Computed values

Task: estimate the rev-vdW-DF2 result for Ge2As2Te5 (P-3m1) (-1% (0001) biaxial strain).
Answer: ΔE vs. the undeformed cell 1.562 meV/atom and mean in-plane stress σ∥ (positive = tensile) -0.897 GPa

Q: What does PBEsol give for Sb2TiAlO6 (Pmm2)?
A: The net magnetization is 0.07 μB per atom.

Q: What does PBE+D3(BJ) give for K2MgH4 (I4/mmm) (+3.6% (001) biaxial strain)?
A: The ΔE vs. the undeformed cell is 6.547 meV/atom and the mean in-plane stress σ∥ (positive = tensile) is 1.765 GPa.

Task: estimate the PBEsol result for ilmenite-type AgBiO3 ((0001) plane strained biaxially by -2.4%, remaining dimensions unchanged).
Answer: average distance from each atom to its closest neighbor 2.139 Å, minimum first-shell coordination distance d_min of Bi 2.111 Å and longest center-to-vertex distance in the Bi coordination polyhedron 2.180 Å

Q: What does rVV10 give for WMoTe4 (Pmmn) (+1.5% uniaxial strain parallel to [001]) (remark: without LO-TO splitting)?
A: The top zone-centre optical mode is 264 cm^-1.

Task: estimate the PBEsol result for alpha-NaS.
Answer: total-energy difference E − E_P63/mmc -0.28 meV/atom

Q: What does PBEsol give for ZrHfO4 (P-4m2)?
A: The cell volume per atom is 10.9 Å³/atom.

Task: estimate the PW91 result for a sheet of HfSeTe (remark: doubtful).
Answer: ionization potential 5.56 eV

Task: estimate the SevenNet-l3i5 (machine-learned potential) result for ThOS (P4/nmm).
Answer: bulk modulus B0 127 GPa
Measurements on it find a bulk modulus of 201 GPa.

Q: What does PBE give for HgS (P3121)?
A: The cell volume per atom is 22.2 Å³/atom.
In experiments on HgS (P3121), the volume is 23.55 Å³/atom (diffraction).

Q: What does HSE06 give for K2SnGeO4 (C2)?
A: The calculated direct band gap is 3.737 eV.

Task: estimate the PBE0 result for cubic GeTe (remark: doubtful: the step to a band edge, which was taken from another method's bands, may not hold here).
Answer: calculated direct band gap 1.012 eV

Q: What does rSCAN give for ScHf2Nb (Pmm2) (-0.75% (001) biaxial strain)?
A: The average DOS within approximately ±0.2 eV of the Fermi level is 0.813 states/eV per atom and the Fermi-surface average of vF is 3.247 10⁵ m/s.

Q: What does revTPSS give for Zr (Fm-3m)?
A: The average DOS within approximately ±0.2 eV of the Fermi level is 1.441 states/eV per atom, the Fermi-surface average of vF is 4.951 10⁵ m/s and the total-energy difference E − E_P6/mmm is 43.37 meV/atom.

Q: What does r²SCAN give for AuSi2N3 (Cmc21) (-1.2% (100) biaxial strain)?
A: The cell volume per atom is 10.9 Å³/atom.

Q: What does PBEsol give for BaCaCr2O6 (P4/mmm) ((001) plane strained biaxially by -3%, remaining dimensions unchanged) (remark: not the ground state; doubtful)?
A: The highest spin magnetic moment among all atomic sites is 1.133 μ_B and the ΔE vs. the undeformed cell is 23.17 meV/atom.

Q: What does PBEsol give for WMoO6 (P4/n)?
A: The cell volume per atom is 13.5 Å³/atom.

Q: What does PBE give for Fe4Co3Ni (P4/mmm) (+3.38% shear, axes [100] and [001])?
A: The calculated band gap is 0.00 eV.

Q: What does GW (G0W0 from PBE) give for beta-Mg2Si?
A: The calculated direct band gap is 2.340 eV.
Measurements on it find a smallest direct gap of 2.27 eV (antifluorite, E0 transition at k = 0, tentative assignment, electroreflectance).

Q: What does PBE0@PBE give for BaCdAsF (P4/nmm)?
A: The calculated direct band gap is 2.359 eV.

Task: estimate the PBE result for HfNbO4 (P-4m2).
Answer: average DOS within approximately ±0.2 eV of the Fermi level 0.663 states/eV per atom

Task: estimate the r²SCAN result for Li2AuGa (F-43m) (external pressure of 15 GPa).
Answer: average DOS within approximately ±0.2 eV of the Fermi level 0.251 states/eV per atom and Fermi-surface average of vF 11.65 10⁵ m/s

Task: estimate the MACE-MPA-0 (machine-learned potential) result for Bi (P63/mmc).
Answer: cell volume per atom 31.7 Å³/atom
In experiments on Bi (R-3m), the volume is 35.38 Å³/atom (diffraction).

Q: What does r²SCAN give for Ti3W3Al2C4 (P3m1)?
A: The formation energy from the elements is -0.49 eV/atom.